* KOsBr6 (space group R-3m): r²SCAN+rVV10 shifted to the HSE06 gap n_∞ 2.52, optical permittivity ε_opt 6.34, 589 nm refractive index 2.52, double refraction at long wavelengths 0.074, birefringence at a wavelength of 589 nm 0.420, lowest photon energy with direct absorption coefficient α_dir ≥ 1 μm⁻¹ 1.53 eV
* Ca₂Cu₄GaSi₃ (space group P-4m2, No. 115): DFT-r2SCAN energy width ΔE of the hyperbolic window 0.00 eV, interband ε_2 averaged over 800–2500 nm 23
* Rb₄Cu₃PuCl₁₂ (space group Fmmm, No. 69): r²SCAN+U+rVV10 magnitude of the spin contribution to the plutonium magnetic moment in the presence of SOC 3.88 Bohr magnetons, net spin moment with SOC 2.85 μB per formula unit
* LaPdGe (space group P-6m2): DFT-r2SCAN reflectance at 450 nm 43 %, reflectance at 550 nm 39 %, reflectance at 633 nm 46 %, reflectance at 650 nm 50 %
* ZnO2 (space group Pa-3): DFT-r2SCAN G 71.8 GPa, tensile modulus 188 GPa, Poisson's ratio 0.31, crystallographic density D_x 5.59 g cm⁻³, hydrostatic bulk modulus 164 GPa, elastic anisotropy index Aᵁ 0.00; vs measured: density 5.6 g/cm³ (cubic, X-ray density, Z = 4); ZnO2 (Pa-3): bulk modulus 174 GPa (nanostructure, compression to 36 GPa at room temperature)
* Sr6TeSe5 (space group C2/m): r²SCAN+rVV10 EFG V_zz (Te) -0.27 ×10²¹ V/m², Te-site field-gradient asymmetry parameter 0.03
* BaSrCa₂Se₄ (space group P2/m, No. 10): r²SCAN+rVV10 average volume of barium atoms by Bader partitioning 26.5 Å3, average volume of strontium atoms by Bader partitioning 19.8 Å3, average volume of calcium atoms by Bader partitioning 14.3 Å3, average volume of selenium atoms by Bader partitioning 40.1 Å3
* ZnGa₃ (space group P4/mmm, No. 123): DFT-r2SCAN real part of the dielectric function at 633 nm -44, Im(ε) at 633 nm 18
* NbAl₁₂ (space group Im-3, No. 204): DFT-r2SCAN colour parameter L* 87, color coordinate a* 1, CIELAB b* (+ yellow, − blue) -1, C* (CIELAB color) 1
* CaNi₂O₄ (space group P-1, No. 2): r²SCAN+U K_0 120 GPa
* BaAu₂Ga₆ (space group P4/mmm, No. 123): DFT-r2SCAN EFG V_zz (Ba) 3.15 ×10²¹ V/m², Ba-site field-gradient asymmetry parameter 0.00, size of the Ba NMR quadrupolar coupling C_Q 17.9 MHz, highest ν_NQR(Ba) 8.97 MHz
* Sn2MoF8 (space group P-1): r²SCAN+U+rVV10 calculated direct band gap 1.83 eV, calculated E_g^SOC 1.84 eV
* C₉H₁₄CdN₃NaO₁₀ (space group P-1, No. 2): r²SCAN+rVV10 shifted to the HSE06 gap n_∞ 1.63, optical permittivity ε_opt 2.67, 589 nm refractive index 1.65, double refraction at long wavelengths 0.124, birefringence at a wavelength of 589 nm 0.134, V_d 48
* HfTi₃N₂ (space group Amm2, No. 38): DFT-r2SCAN partial DOS of Hf 5d states at E_F per eV and Hf atom 0.42, partial DOS of Ti 3d states at E_F per eV and Ti atom 0.67, partial DOS of N 2p states at E_F per eV and N atom 0.063
* NiPdCuSn (space group I-4m2): DFT-r2SCAN resistivity–mean free path product along the worst axis 11.8 ×10⁻¹⁶ Ω m²
* BaScTe₃ (space group C2/m, No. 12): r²SCAN+rVV10 Sc–Te nearest-neighbor distance 2.77 Å, first-neighbor distance r(Te–Te) 2.84 Å, Ba–Te nearest-neighbor distance 3.39 Å
* Np₂Zr₂O₅Se₂ (space group I4/mmm, No. 139): DFT-r2SCAN E_hull 21 meV per atom, crystal binding energy relative to isolated atoms 6.74 eV atom⁻¹, crystallographic density D_x 7.39 g cm⁻³, DFT+SOC formation energy -3.124 eV atom⁻¹
* NbVPd₂ (space group P4/mmm, No. 123): DFT-r2SCAN (remark: metallic, and in good metals electrons carry most of the heat) bulk-to-shear modulus ratio 2.20, longitudinal wave speed c_L 5.43 km/s, transverse speed of sound 2.89 km/s, average speed of sound 3.23 km/s, Debye temperature (Θ_D) 387 K, minimum lattice thermal conductivity 1.0 W/m·K
* Ba₄SrPd₂ (space group Ima2, No. 46): DFT-r2SCAN mean atomic volume 45.4 Å3/atom
* Y2As4O9 (space group P-1): DFT-r2SCAN elastic stiffness C45 -0.2 GPa, elastic stiffness C46 4.7 GPa, elastic stiffness C56 -4.5 GPa
* CoIrGe (space group Pnma): DFT-r2SCAN net magnetic moment μ 0.51 μB per atom
* Cr₂Rh₅Ir (space group Pbam, No. 55): DFT-r2SCAN magnitude of the spin contribution to the chromium magnetic moment in the presence of SOC 2.78 Bohr magnetons
* Y₃Zr₃Rh₉Si₂ (space group P-62m, No. 189): DFT-r2SCAN unscreened Drude plasma energy 3.15 eV, minimum Drude plasma frequency over polarization directions 1.72 eV, lowest plasmon energy 12.73 eV, −Re(ε)/Im(ε) at a wavelength of 633 nm 0.05, solar absorptance at zero transmittance 44 %, daylight transmittance of a 10 nm film 27 %
* LaCoRhP₂ (space group I-4m2, No. 119): r²SCAN + spin-orbit coupling MAE per unit volume 0.12 MJ/m³, magnetocrystalline energy 0.064 meV per magnetic atom